Stillinger-Weber (force field) gives CdZn7Se2Te6 (space group Pmm2) (-1.6% biaxial strain in the (010) plane) a volume of 27.1 Å³/atom.
PBEsol gives Cd3SnZn2 (space group P4/mmm, No. 123) a formation energy of 0.09 eV/atom.
PET-OMAD-S (machine-learned potential) predicts that Al2Ga3In3Sb8 (space group R3m, No. 160) (remark: without LO-TO splitting) has a highest zone-center phonon frequency of 314 cm-1.
rVV10 gives GeMgO3 (space group P2_1/m, No. 11) (biaxial ε∥ = +3.6%, (001) plane) (remark: without LO-TO splitting) a highest zone-center phonon frequency of 767 cm-1. In experiments on unstrained GeMgO3 (R-3), the highest zone-centre phonon is 722 cm⁻¹ (powder, Raman and infrared spectroscopy).
r²SCAN predicts that Be2CdS5Zn2 (space group R3m, No. 160) (biaxial ε∥ = +1%, (11-20) plane) has a volume of 18.7 Å³/atom.
PBEsol predicts that As4GaPSb4 (space group R3m, No. 160) has a density of states within about 0.2 eV of the Fermi level of 0.223 states/eV per atom.
PBEsol gives NbO4Sc (space group Cmc2_1, No. 36) (+2.4% biaxial strain parallel to (001), zero out-of-plane strain) a calculated band gap of 2.79 eV. Experiment gives unstrained NbO4Sc (monoclinic wolframite-type, P2/c) a band gap of 4.8 eV (powder, UV-vis diffuse reflectance).
PBEsol+D3 gives Ag2HgCl2Br2 (space group C2) (+1.12% shear strain between [001] and [010]) a calculated smallest direct gap of 1.111 eV.
OFR2 predicts that B4ScTa (space group P6/mmm, No. 191) has a density of states within about 0.2 eV of the Fermi level of 0.150 states/eV per atom.
HSE06 gives CHfW (space group P31m, No. 157) a calculated band gap of 0.00 eV.
TM predicts that RhCu2In (space group P4/mmm) (+2.4% uniaxial strain along [001]) has a calculated band gap of 0.00 eV.
r²SCAN gives BVO4 (space group I41/amd) a density of 4.395 g/cm³, a mean distance to the nearest neighbour of 1.534 Å, a lattice constant a of 5.968 Å, a lattice constant c of 5.335 Å and a mean distance from the V site to its 8 nearest neighbours of 1.973 Å.